Task: estimate the PBE+U result for orthorhombic Li2VOF4 in #63.
Answer: mean atomic volume 12 Å³/atom

Task: estimate the PET-OMat-S (machine-learned potential) result for Ti4C3N in Pm-3m.
Answer: mean atomic volume 10 Å³/atom

Q: What does r²SCAN give for hexagonal Li3P in P63/mmc (+1% biaxial strain in the (11-20) plane)?
A: The mean atomic volume is 15 Å³/atom.
In the lab, unstrained Li3P (P63/mmc) shows a volume of 14.63 Å³/atom (167 K, diffraction).

Q: What does PBE give for rhombohedral AgCuCl2 in #166 (pressure: 8 GPa)?
A: The mean atomic volume is 17 Å³/atom.